Calculated properties

When RbScO2 (P63/mmc) is calculated with DD-RSH-CAM with spin-orbit coupling, the theoretical band gap is 6.62 eV.
We ran r²SCAN on tetragonal Nb<sub>5</sub>Sb<sub>4</sub> (I4/m) and found that its theoretical band gap is 0.00 eV. Experimentally, it has a band gap of 0 eV (a metal, no gap).
When cubic strontium pyroniobate (Fd-3m) is calculated with HSE06 with spin-orbit coupling, the theoretical band gap is 2.23 eV. Measurements on Sr2Nb2O7 (layered perovskite, Cmc21) find a band gap of 3.9 eV.
When perovskite strontium hafnium sulfide (Pnma) is calculated with HSE, the theoretical band gap is 2.32 eV.
We ran HSE on orthorhombic bismuth orthotantalate and found that its theoretical band gap is 4.46 eV. Measurements on BiTaO4 (P-1) find a band gap of 3.06 eV (powder, UV-vis diffuse reflectance).
We ran r²SCAN on Fe5Ir3 (Cmmm) and found that its theoretical band gap is 0.00 eV.
When hexagonal Ca<sub>2</sub>NI (P6<sub>3</sub>/mmc) is calculated with DD-r²SCANH with spin-orbit coupling, the theoretical band gap is 3.84 eV.
When double perovskite Ca<sub>2</sub>NaIO<sub>6</sub> is calculated with r²SCAN+rVV10, the theoretical band gap is 3.75 eV.